DFT results

| compound | space group | case | theory | remark | result | measured |
|---|---|---|---|---|---|---|
| monoclinic Al2 Cd3 O8 Sn1 | No. 8 | - | AM05 | doubtful: it includes the strain energy of another functional's geometry | formation energy -1.8 eV/atom | - |
| trigonal ordered Ge₀.₂₅Si₀.₇₅ | No. 156 | (101̄0) in-plane biaxial strain of -1% | LDA | - | volume 20 Å³/atom | - |
| Th2Cu | I4/mcm | on the lattice of Th2Au | MACE-MPA-0 (machine-learned potential) | without LO-TO splitting | highest zone-center phonon 130 cm-1 | - |
| trigonal C1 Ge2 Pb1 Si2 | No. 156 | (0001) in-plane biaxial strain of +1.6% | rVV10 | - | strain normal to the (0001) plane -0.218 % | - |
| LiInO2 | R-3m | -1.5% uniaxial strain along [0001] | PBEsol | - | lowest optical phonon at the zone centre (negative if imaginary) 129.5 cm⁻¹ | - |
| CsAgO | I4/mmm | - | HSE06@PBE | - | computed band gap 2.9 eV | - |
| rhombohedral AgCoO₂ (silver cobalt oxide) | No. 166 | lattice fixed to that of NaCoO₂ | r2SCAN | - | elastic constant C33 388.0 GPa; elastic constant C44 30.05 GPa; Poisson's ratio (Hill average) 0.411 | - |
| cubic BaTiO₃ (barium titanate) | No. 221 | lattice fixed to that of SrTiO₃ | GW (G0W0@PBE) | - | computed smallest direct gap 3.288 eV | unstrained BaTiO3 (Pm-3m): band gap 3.41 eV (thermal gap from high-temperature equilibrium conductivity (above 600 C), conductivity minimum vs PO2) |
| orthorhombic Nb1 O5 Ta1 | No. 31 | (001) in-plane biaxial strain of +2.4% | PBE | - | lattice constant a 3.953 Å; lattice constant b 4.045 Å; lattice constant c 12.81 Å; density 5.736 g/cm³; mean distance to the nearest neighbour 1.883 Å; shortest distance from Ta to its first shell of neighbours 1.828 Å | - |
| rhombohedral ordered PbS₀.₆Te₀.₄ | No. 166 | - | PBEsol | - | formation energy -0.5 eV/atom | - |
| rhombohedral ordered CdSe₀.₅Te₀.₅ | No. 160 | - | PET-MAD-S 1.6+D3(BJ) (machine-learned potential) | - | volume 31 Å³/atom | - |
| BaSrTi2O6 | Pmm2 | +2.4% uniaxial strain along [001], other dimensions held | LDA | - | electron effective mass 0.70 m_e | - |
| monoclinic Nb2 O9 Pb3 Sn1 | No. 6 | - | PBEsol | - | volume 15 Å³/atom | - |
| tetragonal CoSi₂ (cobalt disilicide) | No. 139 | - | PBEsol | - | density 5.444 g/cm³; mean distance to the nearest neighbour 2.320 Å; lattice constant a 3.169 Å; lattice constant c 6.992 Å; shortest distance from Co to another atom 2.341 Å | CoSi2 (Fm-3m): density 4.9 g/cm³ (300 K) |
| tetragonal Mo1 N4 V1 Zr2 | No. 99 | - | MACE-MPA-0 (machine-learned potential) | - | volume 11 Å³/atom | - |
| beta-mercury sulfide | No. 216 | - | Stillinger-Weber (force field) | - | volume 25 Å³/atom | volume 25.05 Å³/atom (diffraction) |